Calculated properties

With GW (G0W0 from PBEsol), we obtain for ordered Sc$_{0.5}$Ga$_{0.5}$N in P-4m2 (on the lattice of ScAlN2) a calculated bandgap of 3.2 eV.

Calculations on rock-salt HfN in Fm-3m (-2.4% biaxial strain in the (110) plane) with PET-OMAD-S (machine-learned potential) yield an E(ε) − E(0) of 21.41 meV per atom and an average in-plane stress (σ$_{xx}$ + σ$_{yy}$)/2 (tensile > 0) of -13.02 GPa.

Calculations on calcium dicarbide (CaC$_2$) in I4/mmm (+2.4% biaxial strain in the (100) plane, other dimensions held) with GGA-PBEsol yield an E(ε) − E(0) of 9.224 meV per atom and an average in-plane stress (σ$_{xx}$ + σ$_{yy}$)/2 (tensile > 0) of 4.059 GPa.

Calculations on B$_4$SbP$_3$ in P-43m with PET-MAD-S 1.6 (machine-learned potential) yield a cell volume per atom of 13 Å³ per atom.

Calculations on AgCuAl in P3m1 with PET-OMat-S (machine-learned potential) yield a lowest ω$_{opt}$(Γ) (< 0 if imaginary) of 87.90 cm^-1.

With GGA-PBEsol, we obtain for ordered Sc$_{0.5}$Al$_{0.5}$N in R3m a CBM effective mass of 1.76 m₀.

With PBE+SOC, we obtain for BeTe in F-43m a CBM effective mass of 0.36 m₀.

Calculations on zincblende boron monoarsenide (-3% biaxial strain in the (001) plane) with r²SCAN yield a cell volume per atom of 13 Å³ per atom. Experimentally, unstrained BAs (F-43m) has a volume of 13.63 Å³/atom (diffraction).

Calculations on rocksalt strontium monoselenide with GW (G0W0 from PBEsol) yield a calculated min. direct gap of 4.124 eV. Experiment gives it a smallest direct gap of 4.47 eV (NaCl structure, 2 K, at X).

Calculations on hexagonal close-packed zinc metal (at 20 GPa) with WC yield an ab-plane ρ × λ of 13.05 10⁻¹⁶ Ω m² and a ρλ figure of merit for c-axis transport of 7.652 10⁻¹⁶ Ω m².

With GGA-PBE, we obtain for ZrNbC$_2$ in P4/mmm a cell volume per atom of 12 Å³ per atom.

Calculations on hcp elemental magnesium in P6$_3$/mmc (+1.5% biaxial strain in the (0001) plane) with PBE+D3 yield a density of states within about 0.2 eV of the Fermi energy of 0.425 states/eV per atom, an average v$_F$ of 9.222 10⁵ m/s, a direction-averaged Drude plasma frequency of 7.676 eV, an unscreened plasma energy in the basal plane of 7.585 eV, a c-axis Drude plasma frequency of 7.856 eV and a (ρλ)_avg over directions of 9.551 10⁻¹⁶ Ω m².

With MACE-MPA-0 (machine-learned potential), we obtain for LuCdGe in P6$_3$mc (remark: doubtful: it relaxed to a cell whose proportions differ from the given one's by over 8%) a cell volume per atom of 22 Å³ per atom.

Calculations on ordered Ga$_{0.5}$Al$_{0.5}$N in R-3m with GGA-PBEsol yield a cell volume per atom of 9 Å³ per atom.

With GGA-PBEsol, we obtain for Heusler ZrCu$_2$In (remark: without LO-TO splitting) a maximum zone-center phonon frequency (no LO-TO splitting) of 193 cm^-1.

With BLYP, we obtain for ordered In$_{0.5}$Al$_{0.5}$N in R-3m a cell volume per atom of 11 Å³ per atom.

With PET-OMAD-S (machine-learned potential), we obtain for BaH2 in Fm-3m a bulk modulus B of 31 GPa.

Calculations on rhombohedral sodium azide with r²SCAN yield a cell volume per atom of 14 Å³ per atom.

Calculations on BeTiSi in P6$_3$/mmc with GGA-PBEsol yield a C$_{33}$ of 184.2 GPa, a C$_{44}$ of 129.2 GPa, a ν$_{VRH}$ of 0.195, a v$_L$ (polycrystal) of 8.717 km/s, a v$_t$ (polycrystal) of 5.367 km/s and a θ$_D$ from elastic constants of 762.0 K.

Calculations on HfSiC$_2$ in R3m with LDA yield a formation enthalpy of 0.0 eV per atom.

Calculations on KYS$_2$ in R-3m with LDA yield a cell volume per atom of 24 Å³ per atom. Measurements on it find a volume of 25.54 Å³/atom (293 K, diffraction).

Calculations on B2 cobalt monoaluminide (+2.25% biaxial strain in the (111) plane) with LDA yield a cell volume per atom of 11 Å³ per atom.

With Vashishta (force field), we obtain for 3C-carborundum in F-43m (+4.5% uniaxial strain along [111]) an E(ε) − E(0) of 21.77 meV per atom and a σ$_{uniaxial}$ (tensile > 0) of 15.45 GPa.

Calculations on Ta$_2$MoN$_3$ in P-6m2 with GGA-PBE yield a density of states within about 0.2 eV of the Fermi energy of 0.400 states/eV per atom.